Computed values

Crystal  Symmetry  Case  Theory  Remark  Formation energy per atom [eV atom⁻¹]  experiment
AgCd$_2$In$_2$NaS$_6$  Pc, no. 7  periodic 2/2 multilayer  DFT (PBEsol)  -  -0.61  -
CoPdMn$_2$ intermetallic  R$\bar{3}$m, no. 166  -  DFT (PBEsol)  -  0.20  -
CoFe$_3$PdNi intermetallic  Pm, no. 6  -  DFT (PBEsol)  -  0.03  -
cobalt monosilicide (CoSi)  Pnma, no. 62  -  hybrid DFT (HSE06)  -  -0.31  CoSi (P213): formation enthalpy = -100 kJ/mol (298 K)
hexagonal caesium cadmium bromide  -  -  SOGGA  -  -1.38  formation enthalpy = -743 kJ/mol (powder, 298.1 K, solution calorimetry)
GeMg$_2$O$_6$Si  Amm2, no. 38  periodic 2/2 multilayer  DFT (LDA)  doubtful: it includes the strain energy of another functional's geometry  -2.81  -
silver indium gallium oxide Ag$_2$InGaO$_4$  P2/c, no. 13  periodic 2/2 multilayer  WC  doubtful: it includes the strain energy of another functional's geometry  -1.18  -
Zr$_4$RhCu intermetallic  Cmmm, no. 65  -  DFT (PBEsol)  -  -0.36  -